First-principles data

CuRb2S4V [Fddd, no. 70]
functional: B3LYP
V/N: 29.2 Å3/atom
experiment: volume = 26.55 Å³/atom (293 K, diffraction)

orthorhombic GaLaO3
functional: revTPSS
E_form: -2.76 eV/atom